Computed values

Cu₂CdSnO₄ (C2/m), (001) in-plane biaxial strain of +1.5%; HSEsol; computed smallest direct gap: 1.611 eV
AgAl3 (C2/m); DFT (PBEsol); lattice constant a: 18.52 Å; lattice constant b: 2.921 Å; lattice constant c: 4.840 Å; density: 4.822 g/cm³; mean distance to the nearest neighbour: 2.750 Å; β of the conventional cell: 96.66 °
ordered Ba₀.₅Sr₀.₅TiO₃ (P4mm), uniaxial strain ∥ [110]: +0.8%; revPBE (remark: doubtful); hole mass (harmonic mean over directions): 1.176 m_e
PtFe (C2/m); DFT (PBEsol); formation energy: -0.15 eV per atom [experiment: PtFe (P4/mmm): formation enthalpy = -46 kJ/mol (high-temperature direct synthesis calorimetry)]
SnSb2S2Te2, sheet, -0.5% biaxial strain in its plane; DFT (PBE); computed smallest direct gap: 0.534 eV
TaZr₂C₃ (P-6m2); SevenNet-l3i5 (machine-learned potential); volume: 14.8 Å³ per atom
Ag2CoSb (Fm-3m), on the lattice of Ag2CoAl; DFT (PBE); density of states within about 0.2 eV of the Fermi level: 1.038 states/eV per atom; mean Fermi velocity: 2.596 10⁵ m/s; spin polarisation near the Fermi level: -66.17 %
InGa5Al2As8 (Cm); DFT (PBE); computed band gap: 0.19 eV
tetragonal perovskite SrHfO₃; SevenNet-l3i5 (machine-learned potential); energy relative to the Pm-3m structure: -25.90 meV/atom
ordered KTa₀.₅Nb₀.₅O₃ (Amm2); DFT (r2SCAN); volume: 12.9 Å³ per atom
FeNiCdZn (Pmm2), (001) in-plane biaxial strain of -1.2%; MACE-MPA-0 (machine-learned potential); volume: 14.4 Å³ per atom
PtSn₄ (Ccce), (001) in-plane biaxial strain of +2%; revPBE; density of states within about 0.2 eV of the Fermi level: 0.360 states/eV per atom; energy relative to the unstrained cell: 6.639 meV/atom; mean in-plane stress, positive in tension: 1.762 GPa